DFT results

Q: What does r2SCAN+rVV10 give for calcium metaborate dihydrate (CaB2O2(OH)4) (No. 15)?
A: The average volume per atom is 8.0 A^3/atom.
When it is measured, the volume is 8.18 Å³/atom (diffraction).

Task: estimate the r2SCAN+rVV10 result for Ba2NiWO6 (Fm-3m).
Answer: average volume per atom 13.0 A^3/atom
Experimentally, it has a volume of 13.11 Å³/atom (diffraction).

Q: What does r2SCAN+rVV10 give for RbZnSb (No. 12)?
A: The average volume per atom is 33.8 A^3/atom.

Task: estimate the DFT (r2SCAN) result for Li2MnF4 (No. 1).
Answer: average volume per atom 10.8 A^3/atom

Q: What does DFT (r2SCAN) give for Mg2Co5BeB2 (No. 127)?
A: The average volume per atom is 9.9 A^3/atom.

Q: What does DFT (r2SCAN) give for Cs2AgMoCl6 (No. 225)?
A: The average volume per atom is 28.1 A^3/atom.

Task: estimate the hybrid DFT (HSE06) result for cubic rubidium calcium trifluoride.
Answer: average volume per atom 18.0 A^3/atom
In the lab, it shows a volume of 17.56 Å³/atom (diffraction).

Q: What does DFT (r2SCAN) give for Na2Li3AuS3 (No. 39)?
A: The average volume per atom is 19.1 A^3/atom.

Task: estimate the DFT (r2SCAN) result for ScMnCu (No. 91).
Answer: average volume per atom 15.9 A^3/atom

Task: estimate the r2SCAN+D4 result for IrSe2Br (No. 14).
Answer: average volume per atom 22.5 A^3/atom

Task: estimate the DFT (r2SCAN) result for CaBeVN3 (No. 9).
Answer: average volume per atom 11.3 A^3/atom

Task: estimate the r2SCAN+U+rVV10 result for VReBr6 (R3).
Answer: average volume per atom 27.4 A^3/atom

Task: estimate the DFT (r2SCAN) result for K2RuO3 (No. 63).
Answer: average volume per atom 16.5 A^3/atom

Q: What does DFT (r2SCAN) give for ordered UAs0.5P0.5 (No. 194)?
A: The average volume per atom is 24.6 A^3/atom.

Q: What does HSE06+D3 give for LiAuBr4 (C2/c)?
A: The average volume per atom is 26.4 A^3/atom.

Q: What does DFT (r2SCAN) give for U2N2Te (I4/mmm)?
A: The average volume per atom is 19.5 A^3/atom.
In experiments on U2N2Te (I4/mmm), the volume is 19.73 Å³/atom (diffraction).

Task: estimate the r2SCAN+rVV10 result for Cs3As5O9 (No. 157).
Answer: average volume per atom 21.7 A^3/atom
In experiments on it, the volume is 21.95 Å³/atom (diffraction).

Task: estimate the DFT (r2SCAN) result for MgTiN2 (R-3m).
Answer: average volume per atom 9.8 A^3/atom

Q: What does DFT (r2SCAN) give for Li6O(O2)2 (No. 157)?
A: The average volume per atom is 8.5 A^3/atom.

Task: estimate the DFT-PBE result for Ag2SiSe3 (No. 36).
Answer: average volume per atom 25.5 A^3/atom

Task: estimate the HSEsol result for ZnPtS2 (No. 131).
Answer: average volume per atom 18.8 A^3/atom

Q: What does r2SCAN+rVV10 give for CsNbCl3 (P63/mmc)?
A: The average volume per atom is 27.2 A^3/atom.

Q: What does DFT-PBE give for tetragonal NbRu?
A: The average volume per atom is 16.0 A^3/atom.
Experiment gives it a volume of 15.88 Å³/atom (diffraction).

Task: estimate the DFT (r2SCAN) result for ordered CrTa0.5Nb0.5O4 (No. 3).
Answer: average volume per atom 12.0 A^3/atom